DFT results

At the HSE06 level, orthorhombic Cu1 Li1 S1 in Fddd, #70 shows a computed min. direct gap of 2.66 eV.
According to HSE06, tetragonal Cl12 Cs4 Sb1 Ta1 in P4/mmm, #123 has a computed min. direct gap of 1.27 eV.
According to r2SCAN, LuBe2CN in P3m1 has a computed min. direct gap of 1.80 eV.
According to HSE06, rhombohedral Be2 F1 N1 in R-3m, #166 has a computed min. direct gap of 7.07 eV.
At the r2SCANh level, orthorhombic Cs1 Ru2 Se3 in Cmcm, #63 shows a computed min. direct gap of 1.07 eV and a volumetric mass density of 5.67 g cm⁻³.
At the HSE06 level, WSb2O6 in Pc shows a computed min. direct gap of 2.79 eV. Measurements on WSb2O6 (P-1) find a band gap of 2.42 eV (nanostructure, UV-vis absorption edge of a suspension).
At the r2SCANh level, Li6CdS4 in P-42m shows a computed min. direct gap of 3.88 eV, a volumetric mass density of 2.45 g cm⁻³ and a ΔE vs. competing phases of 47 meV/atom.
According to HSE06, orthorhombic Au2 Cu1 Rb1 Te2 in Cmme, #67 has a computed min. direct gap of 1.59 eV.
At the HSE06 level, AlSI in P2/c shows a computed min. direct gap of 4.51 eV.
At the HSE06 level, hexagonal Cd1 F6 Hg1 Sr1 in P-6, #174 shows a computed min. direct gap of 4.95 eV.
According to HSE06, NaZnAs in P-6m2 has a computed min. direct gap of 0.98 eV, a volumetric mass density of 3.92 g cm⁻³ and a ΔE vs. competing phases of 51 meV/atom.
According to HSE06, tetragonal F10 Sr3 Yb2 in I4/mmm, #139 has a computed min. direct gap of 2.16 eV.
At the r2SCAN level, FrIF in I4/mmm shows a computed min. direct gap of 2.26 eV.
According to HSE06, trigonal Bi2 Mg2 Ra1 in P-3m1, #164 has a computed min. direct gap of 0.85 eV.
At the HSEsol level, SrBe2P2 in I4/mcm shows a computed min. direct gap of 2.03 eV, a volumetric mass density of 2.91 g cm⁻³ and a ΔE vs. competing phases of 117 meV/atom.
According to HSE06, orthorhombic CaC2 (calcium carbide) in Immm, #71 has a computed min. direct gap of 3.78 eV.
At the r2SCAN+U level, tetragonal F10 Mn3 Pd2 in P42/mnm, #136 shows a computed min. direct gap of 1.44 eV.
According to HSE06, rhombohedral Ba3 Er4 O9 in R3, #146 (remark: 4f levels left out) has a computed min. direct gap of 5.16 eV.
According to HSE06, tetragonal BeMoO4 (beryllium molybdate) in I-4, #82 has a computed min. direct gap of 5.70 eV.
According to r2SCAN+U, NiTcF6 in R-3 has a computed min. direct gap of 3.34 eV.
According to HSE06, PbLa3Te3 in C2 has a computed min. direct gap of 0.38 eV.
At the HSE06 level, Ba2NF in I41/amd shows a computed min. direct gap of 1.21 eV.
At the HSE06 level, monoclinic LiBO2 (lithium metaborate) in P21, #4 shows a computed min. direct gap of 7.23 eV. Experimentally, LiBO2 (P21/c) has an optical gap of 7.56 eV (vacuum-UV transmission cutoff).
According to r2SCAN+U, monoclinic F6 Mg1 V2 in P21, #4 has a computed min. direct gap of 2.92 eV.
According to r2SCANh, monoclinic Na4FeO4 (sodium ferrate(IV)) in C2/c, #15 has a computed min. direct gap of 1.63 eV and a volumetric mass density of 2.88 g cm⁻³.
According to HSE06, Lu2O2(SO4) in C2/c has a computed min. direct gap of 7.36 eV.
According to PBE, orthorhombic ordered Rb1.5Na0.5O in Ibam, #72 has a computed min. direct gap of 1.25 eV.
According to HSE06, orthorhombic Ba1 Cu2 Te2 in Pnma, #62 has a computed min. direct gap of 1.23 eV.
At the HSE06 level, K3Au3Bi2 in Cmce shows a computed min. direct gap of 1.29 eV.
According to HSE06, hexagonal CsPbF3 (cesium lead fluoride) in P63/mmc, #194 has a computed min. direct gap of 4.85 eV, a volumetric mass density of 5.05 g cm⁻³ and a ΔE vs. competing phases of 156 meV/atom. Experiment gives CsPbF3 (Pm-3m) a density of 6 g/cm³.
At the r2SCAN+U+rVV10 level, LiTiCl3 in F222 shows a computed min. direct gap of 2.07 eV.
At the PBE level, Sr3Al2P4 in C2/c shows a computed min. direct gap of 1.35 eV.